Relaxed structures from a DFT study of interstitial Au in InSb (F-43m)

They can include metastable forms and reference structures, such as a clean host or a free molecule. Learned potentials proposed many of the starting structures, and made any amorphous part.

A periodic cell (AuIn27Sb27, net moment 1 μB), relaxed in HSE06 with forces of up to 0.10 eV/Å left:
55
Lattice="9.7811 0 -9.7811 0 9.7811 -9.7811 9.7811 9.7811 0" pbc="T T T"
Sb 11.415 11.319 -18.031
Sb 18.01 17.899 -18.028
Sb 14.637 14.672 -17.925
In 13.037 9.787 -16.302
In 16.274 13.047 -16.302
In 19.54 16.293 -16.284
Sb 11.274 14.556 -14.769
Sb 14.737 17.989 -14.789
Sb 11.406 8.148 -14.679
Sb 8.132 11.383 -14.691
Sb 14.653 11.419 -14.666
Sb 17.891 14.676 -14.664
Au 13.322 15.978 -13.35
In 9.774 9.776 -13.053
In 19.548 13.05 -13.056
In 16.292 9.791 -13.048
In 13.008 13.03 -13.029
In 16.26 16.302 -13.022
Sb 11.577 17.751 -11.583
Sb 11.406 4.89 -11.425
Sb 8.13 8.158 -11.421
Sb 14.664 8.155 -11.42
Sb 18.016 11.327 -11.429
Sb 4.888 11.409 -11.423
Sb 11.376 11.408 -11.399
Sb 8.114 14.654 -11.404
Sb 14.745 14.563 -11.304
In 9.92 19.383 -9.944
In 9.78 6.532 -9.806
In 16.269 6.512 -9.777
In 6.514 9.785 -9.784
In 13.036 9.784 -9.791
In 9.759 13.045 -9.771
In 6.645 3.116 -9.748
In 3.312 6.448 -9.725
Sb 8.152 4.904 -8.172
Sb 11.388 8.168 -8.162
Sb 14.67 11.399 -8.157
Sb 4.895 8.155 -8.143
Sb 8.126 11.418 -8.146
Sb 11.391 14.655 -8.126
In 9.718 3.105 -6.669
In 16.42 9.778 -6.673
In 3.266 3.254 -6.519
In 6.519 6.516 -6.521
In 12.976 6.506 -6.523
In 9.766 9.792 -6.526
Sb 4.888 4.889 -4.895
Sb 8.137 8.159 -4.901
Sb 11.401 11.419 -4.902
In 6.514 3.247 -3.277
In 3.257 6.523 -3.265
In 9.718 6.45 -3.317
In 13.104 9.795 -3.345
In 3.254 3.255 -0.013

A periodic cell (AuIn27Sb27, charge -1), relaxed in HSE06:
55
Lattice="9.7811 0 -9.7811 0 9.7811 -9.7811 9.7811 9.7811 0" pbc="T T T"
Sb 14.696 14.676 -18.017
Sb 11.413 11.425 -17.933
Sb 17.939 17.935 -17.94
In 13.088 16.251 -16.272
Sb 11.413 8.169 -14.67
Sb 8.153 11.406 -14.673
Sb 14.668 11.38 -14.666
Au 14.648 14.588 -14.651
Sb 18.01 14.673 -14.699
Sb 14.67 18.002 -14.679
Sb 11.352 14.666 -14.65
In 16.253 16.24 -13.092
In 13.041 6.53 -13.04
In 9.756 9.763 -13.027
In 13.004 13.011 -12.998
Sb 11.406 4.903 -11.408
Sb 8.112 8.11 -11.45
Sb 14.669 8.171 -11.414
Sb 4.893 11.403 -11.411
Sb 11.369 11.37 -11.371
Sb 17.933 11.431 -11.414
Sb 8.153 14.667 -11.419
Sb 11.409 17.936 -11.41
Sb 14.642 14.665 -11.338
In 9.782 0.015 -9.785
In 6.515 3.266 -9.764
In 9.78 6.551 -9.786
In 6.546 9.772 -9.801
In 13.027 9.767 -9.754
In 9.776 13.035 -9.769
In 3.252 6.535 -9.747
Sb 8.159 4.902 -8.157
Sb 4.898 8.17 -8.153
Sb 8.169 11.392 -8.165
Sb 14.673 11.406 -8.152
Sb 11.433 8.122 -8.122
Sb 11.419 14.67 -8.147
In 6.528 0.018 -6.528
In 3.269 3.257 -6.516
In 9.77 3.266 -6.514
In 0.039 6.534 -6.533
In 6.529 6.532 -6.524
In 3.264 9.785 -6.521
In 9.801 9.776 -6.539
In 6.527 13.051 -6.534
Sb 4.895 4.9 -4.891
Sb 8.156 8.167 -4.893
Sb 11.415 11.408 -4.893
In 3.258 0.018 -3.261
In 0.02 3.266 -3.271
In 6.519 3.254 -3.263
In 9.757 6.53 -3.255
In 6.526 9.784 -3.26
In 3.266 3.262 -0.018
In 6.538 6.536 -0.043

A periodic cell (AuIn27Sb27, charge +1), relaxed in DD-RSH-CAM:
55
Lattice="9.7811 0 -9.7811 0 9.7811 -9.7811 9.7811 9.7811 0" pbc="T T T"
Sb 11.436 11.341 -17.997
Sb 14.64 14.676 -17.956
Sb 17.984 17.856 -18
In 16.239 13.076 -16.268
Sb 11.296 14.639 -14.759
Sb 11.399 8.135 -14.667
Sb 8.144 11.389 -14.681
Sb 14.623 11.406 -14.664
Sb 17.929 14.659 -14.656
Sb 14.733 17.994 -14.727
Au 13.755 15.542 -13.781
In 9.771 9.762 -13.054
In 16.262 9.771 -13.056
In 6.623 6.543 -12.977
In 12.947 12.934 -13.002
Sb 17.977 11.34 -11.459
Sb 11.456 17.864 -11.473
Sb 11.403 4.878 -11.426
Sb 14.648 8.144 -11.422
Sb 4.887 11.407 -11.431
Sb 11.32 11.395 -11.354
Sb 8.13 14.662 -11.44
Sb 8.158 8.203 -11.345
Sb 14.708 14.598 -11.32
In 6.641 3.141 -9.758
In 9.787 6.499 -9.797
In 13.04 9.785 -9.8
In 13.045 16.278 -9.763
In 9.83 19.482 -9.849
In 6.483 9.813 -9.744
In 9.72 13.076 -9.743
Sb 8.148 4.899 -8.158
Sb 11.333 8.221 -8.188
Sb 14.673 11.391 -8.163
Sb 4.879 8.139 -8.147
Sb 8.093 11.452 -8.116
Sb 11.413 14.653 -8.141
In 12.989 6.588 -6.65
In 9.744 3.134 -6.646
In 16.418 9.774 -6.649
In 3.275 3.25 -6.525
In 6.506 6.516 -6.52
In 3.248 9.753 -6.514
In 9.732 9.824 -6.503
In 9.789 16.271 -6.504
Sb 4.884 4.886 -4.898
Sb 8.12 8.16 -4.904
Sb 11.426 11.403 -4.905
In 6.508 3.25 -3.283
In 3.251 6.508 -3.266
In 9.742 6.517 -3.291
In 13.059 9.774 -3.285
In 9.798 13.022 -3.278
In 3.256 3.251 -0.028
In 6.495 6.5 -0.035

A periodic cell (AuIn27Sb27, net moment 1 μB), relaxed in DD-RSH-CAM:
55
Lattice="9.7811 0 -9.7811 0 9.7811 -9.7811 9.7811 9.7811 0" pbc="T T T"
Sb 11.414 11.317 -18.034
Sb 18.013 17.899 -18.031
Sb 14.636 14.673 -17.923
In 13.037 9.788 -16.302
In 16.274 13.047 -16.303
In 19.538 16.294 -16.283
Sb 11.272 14.549 -14.774
Sb 14.742 17.989 -14.796
Sb 11.406 8.148 -14.679
Sb 8.131 11.383 -14.689
Sb 14.653 11.42 -14.666
Sb 17.888 14.677 -14.663
Au 13.317 15.981 -13.346
In 9.775 9.776 -13.054
In 19.547 13.051 -13.056
In 16.292 9.793 -13.047
In 13.006 13.028 -13.027
In 16.26 16.304 -13.019
Sb 11.577 17.753 -11.582
Sb 11.406 4.889 -11.425
Sb 8.132 8.159 -11.421
Sb 14.665 8.155 -11.42
Sb 18.02 11.325 -11.429
Sb 4.887 11.409 -11.422
Sb 11.374 11.406 -11.397
Sb 8.113 14.656 -11.403
Sb 14.749 14.557 -11.303
In 9.922 19.381 -9.946
In 9.782 6.533 -9.807
In 16.267 6.513 -9.775
In 6.514 9.785 -9.784
In 13.037 9.785 -9.792
In 9.758 13.046 -9.77
In 6.649 3.113 -9.745
In 3.314 6.447 -9.725
Sb 8.152 4.909 -8.172
Sb 11.388 8.17 -8.164
Sb 14.669 11.4 -8.155
Sb 4.895 8.156 -8.143
Sb 8.126 11.418 -8.146
Sb 11.389 14.656 -8.125
In 9.714 3.101 -6.673
In 16.423 9.779 -6.676
In 3.265 3.255 -6.518
In 6.518 6.517 -6.52
In 12.972 6.507 -6.525
In 9.766 9.793 -6.526
Sb 4.888 4.889 -4.895
Sb 8.137 8.161 -4.9
Sb 11.4 11.419 -4.901
In 6.513 3.248 -3.276
In 9.719 6.449 -3.317
In 3.257 6.523 -3.265
In 13.106 9.794 -3.347
In 3.254 3.256 -0.012

A periodic cell (AuIn27Sb27, charge -1), relaxed in DD-RSH-CAM:
55
Lattice="9.7811 0 -9.7811 0 9.7811 -9.7811 9.7811 9.7811 0" pbc="T T T"
Sb 14.697 14.676 -18.017
Sb 11.413 11.425 -17.933
Sb 17.939 17.934 -17.94
In 13.086 16.252 -16.274
Sb 11.412 8.171 -14.669
Sb 8.154 11.406 -14.672
Sb 14.668 11.381 -14.666
Au 14.648 14.587 -14.652
Sb 18.01 14.673 -14.702
Sb 14.67 18.002 -14.679
Sb 11.353 14.666 -14.648
In 16.254 16.24 -13.091
In 13.04 6.53 -13.04
In 9.755 9.762 -13.026
In 13.002 13.008 -12.996
Sb 8.111 8.109 -11.451
Sb 11.406 4.904 -11.407
Sb 14.667 8.173 -11.414
Sb 4.894 11.402 -11.409
Sb 11.366 11.368 -11.368
Sb 17.933 11.431 -11.414
Sb 8.154 14.666 -11.42
Sb 11.409 17.935 -11.41
Sb 14.64 14.665 -11.338
In 9.782 0.015 -9.785
In 6.515 3.267 -9.764
In 9.78 6.553 -9.786
In 6.548 9.772 -9.802
In 13.026 9.767 -9.753
In 9.776 13.035 -9.769
In 3.252 6.536 -9.745
Sb 8.161 4.903 -8.159
Sb 4.901 8.172 -8.154
Sb 8.17 11.39 -8.166
Sb 14.673 11.406 -8.153
Sb 11.434 8.121 -8.121
Sb 11.42 14.669 -8.147
In 6.528 0.019 -6.528
In 3.27 3.257 -6.516
In 9.77 3.266 -6.515
In 0.041 6.535 -6.533
In 6.529 6.532 -6.524
In 3.265 9.784 -6.521
In 9.802 9.775 -6.54
In 6.529 13.047 -6.537
Sb 4.895 4.9 -4.891
Sb 8.156 8.169 -4.894
Sb 11.414 11.407 -4.893
In 3.258 0.018 -3.26
In 0.02 3.266 -3.271
In 6.518 3.253 -3.263
In 9.755 6.531 -3.255
In 6.527 9.784 -3.26
In 3.265 3.262 -0.018
In 6.538 6.537 -0.045
